Computed values

* AgLuS2 [R-3m], lattice parameters set to KLuS2 values: PBE0@PBE calculated minimum direct band gap 3.263 eV
* In5Ga3Se5S3 [Pm], +3% biaxial strain in the (001) plane, other dimensions held: PBE+D3 (remark: doubtful: the gap is so narrow that the bands may be crossed or inverted) calculated minimum direct band gap 0.086 eV
* CrFeO3 [R32]: PW91 calculated minimum direct band gap 0.541 eV; vs observed: CrFeO3 (alloy, R-3c): band gap 1.67 eV (diffuse reflectance at room temperature)
* ScAl3B2N6 [P1]: PBE calculated minimum direct band gap 2.717 eV
* Ga5AlSb6 [P3m1], +1.5% biaxial strain parallel to (11-20), zero out-of-plane strain: r2SCAN calculated minimum direct band gap 0.242 eV
* PbZnSnSe4 [I-4], ε_[001] = -2%, uniaxial: HSE06@PBE calculated minimum direct band gap 1.841 eV
* Ca2SbTaO6 [I4/m]: HSE06@PBE calculated minimum direct band gap 2.820 eV
* Ba3BPO7 [P63mc]: TPSS calculated minimum direct band gap 3.997 eV
* α-Mg3Bi2: HSE06 calculated minimum direct band gap 0.308 eV
* HfSi7C8 [P3m1]: B3LYP calculated minimum direct band gap 2.668 eV
* CdP2SnS6, nanosheet: PBE calculated minimum direct band gap 2.141 eV
* K3NbO8 [I-42m]: HSE06@PBE calculated minimum direct band gap 5.237 eV
* LiF [Fm-3m], ε_[001] = +0.5%, uniaxial: GW (G0W0 from PBE) calculated minimum direct band gap 13.27 eV; vs observed: unstrained LiF (Fm-3m): band gap 13.7 eV (single crystal, optical absorption)
* KNbSe2 [P63/mmc]: PBE calculated minimum direct band gap 1.107 eV
* HfZrSi2O8 [I-4m2], uniaxial strain ∥ [100]: +2.4%, transverse dimensions constant: HSE06@PBE calculated minimum direct band gap 7.055 eV
* Y2CaSe4 [Fd-3m]: PBEsol calculated minimum direct band gap 2.038 eV
* Ca2Mg2OF6 [Pmmn]: HSE06@PBE calculated minimum direct band gap 6.478 eV
* Li2TaNbO6 [R3]: GLLB-SC calculated minimum direct band gap 6.712 eV
* zinc blende Sn0.5Ge0.5, at 6 gigapascals: HSE06+D3(BJ) calculated minimum direct band gap 0.790 eV
* CsTlSn2Cl6 [P4/mmm]: HSE06@PBE calculated minimum direct band gap 1.053 eV
* ordered K0.4Na0.6F [I4/mmm]: HSE06 calculated minimum direct band gap 8.017 eV
* ordered Ge0.5Si0.5O2 [P21]: r2SCAN0 calculated minimum direct band gap 7.573 eV
* La2ScInO6 [P21/c]: HSEsol calculated minimum direct band gap 6.059 eV
* SrTiO3 [P4/mbm], +1.6% biaxial strain parallel to (110), zero out-of-plane strain: GLLB-SC calculated minimum direct band gap 3.873 eV; vs observed: unstrained SrTiO3 (cubic perovskite, Pm-3m): smallest direct gap 3.75 eV